Na2UO4 (sodium monouranate) (No. 65)
functional: LDA+U
volume per atom: 15.5 Å³/atom
observed: Na2UO4 (Pccn): volume 14.49 Å³/atom (diffraction)